{"formula": "Fe3Co2Pt", "sg": "P-3m1", "xc": "vdW-DF2", "calculated band gap [eV]": 0.00}
{"formula": "CrVO4-III", "case": "+2.4% biaxial strain in the (010) plane", "xc": "PET-OMat-S (machine-learned potential)", "remark": "not the ground state", "strain energy [meV atom⁻¹]": 8.935, "average in-plane stress (tensile positive) [GPa]": 5.011}
{"formula": "ordered In0.8Al0.2Sb0.4As0.6", "sg": "C2", "xc": "PET-MAD-S 1.6 (machine-learned potential)", "heat of formation [eV atom⁻¹]": -0.33}
{"formula": "NbZr2O6", "sg": "P-3m1", "case": "+3.6% biaxial strain in the (0001) plane", "xc": "WC", "remark": "doubtful: the average over energy may be far from the value at the Fermi level itself, and can even change the other way", "DOS near E_F (about ±0.2 eV) [states/eV per atom]": 0.639}
{"formula": "ordered InGa0.5Al0.5O3", "sg": "P-6m2", "case": "-2.25% biaxial strain in the (0001) plane, other dimensions held", "xc": "MACE-MPA-0 (machine-learned potential)", "strain energy [meV atom⁻¹]": 15.32, "average in-plane stress (tensile positive) [GPa]": -9.934}
{"formula": "ordered In0.6Ga0.4P0.8As0.2", "sg": "R3m", "xc": "DFT-PBE", "V/N [Å³ per atom]": 24.7}
{"formula": "ordered Ge0.5Si0.5O2", "sg": "Cmmm", "xc": "GW (G₀W₀@PBE)", "calculated band gap [eV]": 5.54}
{"formula": "Zn3CTe", "sg": "Pmmm", "xc": "PBE+SOC", "DOS near E_F (about ±0.2 eV) [states/eV per atom]": 0.194}
{"formula": "In2SiF6", "sg": "Fm-3m", "xc": "DFT (LDA)", "remark": "doubtful", "m_h* (harmonic average over directions) [m0]": 3.087}
{"formula": "GeSi7", "sg": "P-43m", "case": "+2% uniaxial strain along [111]", "xc": "DFT-PBE", "remark": "without LO-TO splitting", "top zone-centre optical mode [cm-1]": 487}
{"formula": "ordered Ba0.5Ca0.5PdSi", "sg": "Pmm2", "xc": "DFT-PBEsol", "calculated band gap [eV]": 0.00}
{"formula": "Ca3VO4", "sg": "Pm-3m", "xc": "CHGNet 0.3.0 (machine-learned potential)", "Debye temperature (elastic) [K]": 586.8}
{"formula": "Na2Li3CrF8", "sg": "R-3m", "xc": "PBE+U", "maximum spin magnetic moment on a single atom [Bohr magnetons]": 2.910}
{"formula": "ordered Na0.75Li0.25S", "sg": "P-3m1", "case": "+2.4% biaxial strain in the (0001) plane", "xc": "GW (G₀W₀@PBE)", "calculated band gap [eV]": 3.01}
{"formula": "hcp Pd", "sg": "P63/mmc", "case": "+1% biaxial strain in the (10-10) plane", "xc": "DFT-r2SCAN", "V/N [Å³ per atom]": 15.2, "measured": "unstrained Pd (Fm-3m): volume 14.75 Å³/atom (diffraction)"}
{"formula": "BaCo2As2", "sg": "I4/mmm", "xc": "MACE-MPA-0 (machine-learned potential)", "V/N [Å³ per atom]": 20.2}